First-principles data

At the DFT-r2SCAN level, Ba2ZrPbO6 [I4/m] shows an E_form of -2.83 eV atom⁻¹.
According to MACE-MPA-0 (machine-learned potential), NbIr2 [Cmcm, #63] has a bulk modulus B_0 of 294 GPa.
According to DFT-PBEsol, CdZn5SSe5 [Pm, #6] (remark: without LO-TO splitting) has a top zone-centre optical mode of 299 cm^-1.
At the DFT-r2SCAN level, Zr3TaC4 [Cmmm, #65] shows a theoretical energy gap of 0.00 eV.
According to DFT-PBEsol, Ba2TiPbO6 [Fm-3m] has an atomic volume of 13.9 A^3/atom.
According to HSEsol, Ba2AuCu [R3m, #160] (ε_[1-100] = -2.4%, uniaxial) has an atomic volume of 37.0 A^3/atom.
At the DFT-PBEsol level, Mg2Ir2P [P4/mbm, #127] shows a DOS near E_F (about ±0.2 eV) of 0.546 states/eV per atom.
According to DFT-HSE06, L12-ordered Fe3Pt (remark: doubtful: the run may have ended in a false, metastable or unconverged electronic or spin state) has a DOS near E_F (about ±0.2 eV) of 0.731 states/eV per atom, a spin polarisation near the Fermi level of -78.13 % and a largest local magnetic moment (spin contribution) of 3.314 μB. In experiments on it, the ordered moment is 2.7 μB (for Fe).
At the DFT-r2SCAN level, L12 NbRh3 (-1.5% (110) biaxial strain) shows a mass density of 11.77 g/cc, a ⟨d_NN⟩ of 2.693 Å, a d_min(Rh–first shell) of 2.693 Å, a maximum first-shell bond length around rhodium of 2.761 Å and a strain along the (110) plane normal of 0.998 %.
According to DD-r²SCANH, BaMg2O3 [Immm, #71] (at 4 GPa) has a theoretical energy gap of 6.06 eV.
At the AM05 level, Ta6Zn2GaAl3 [C2, #5] shows a DOS near E_F (about ±0.4 eV) of 0.425 states/eV per atom.
At the optB88-vdW level, SrPdAs [I41md, #109] shows a DOS near E_F (about ±0.4 eV) of 0.445 states/eV per atom.
According to PBEsol+D3, Mg2ZnSTe2 [Imm2, #44] has a m_h* (harmonic average over directions) of 0.381 m0, a Voigt–Reuss–Hill shear modulus of 12.95 GPa, a VRH Young's modulus of 35.94 GPa, a ν_H of 0.387 and a polycrystalline longitudinal sound velocity of 4.148 km/s.
At the r²SCAN+SOC level, BaAuGe3 [I4mm, #107] (remark: doubtful: it includes the strain energy of another functional's geometry) shows an E_form of -0.49 eV atom⁻¹.
According to MACE-MPA-0 (machine-learned potential), Zr2CoNi [P21/m] (+1% biaxial strain in the (001) plane) has an elastic strain energy of 1.275 meV/atom and a direction-averaged in-plane stress σ_ip (positive for tension) of 1.205 GPa.
According to SevenNet-l3i5 (machine-learned potential), BaOs2O6 [P-31m, #162] has an E_form of -1.50 eV atom⁻¹.
According to MACE-MPA-0 (machine-learned potential), Ca4Sn2SeO7 [Pm, #6] has an E_form of -2.36 eV atom⁻¹.
According to DFT (LDA), MoRu [Pm-3m, #221] has a theoretical energy gap of 0.00 eV. When Mo0.5Ru0.5 (alloy) is measured, the band gap is 0 eV (a metal, no gap).
At the r²SCAN+rVV10 level, Zn5Sn3Se8 [R-3m, #166] (remark: doubtful: it includes the strain energy of another functional's geometry) shows an E_form of -0.47 eV atom⁻¹.
At the BEEF-vdW level, Ta2PtPd [Cmmm, #65] (+1.5% (001) biaxial strain) shows a lowest zone-center optical phonon frequency (negative if imaginary) of 55.33 cm^-1.
According to DFT-r2SCAN, Pd2AlGa [P4/mmm] has a lowest zone-center optical phonon frequency (negative if imaginary) of 85.99 cm^-1.
According to DFT-PBEsol, RbNaCdO2 [C2/m] has a m_h* (harmonic average over directions) of 1.004 m0, a Voigt–Reuss–Hill shear modulus of 20.20 GPa, a VRH Young's modulus of 51.35 GPa, a ν_H of 0.271 and a polycrystalline longitudinal sound velocity of 3.684 km/s.
According to GFN1-xTB (tight binding), Zr3S2Se4 [R3, #146] (at 0.5 GPa) (remark: doubtful: it relaxed to a cell whose proportions differ from the given one's by over 8%) has a lowest zone-center optical phonon frequency (negative if imaginary) of 49.66 cm^-1.
At the DFT-r2SCAN level, NbPd4 [I4/m, #87] shows a theoretical energy gap of 0.00 eV.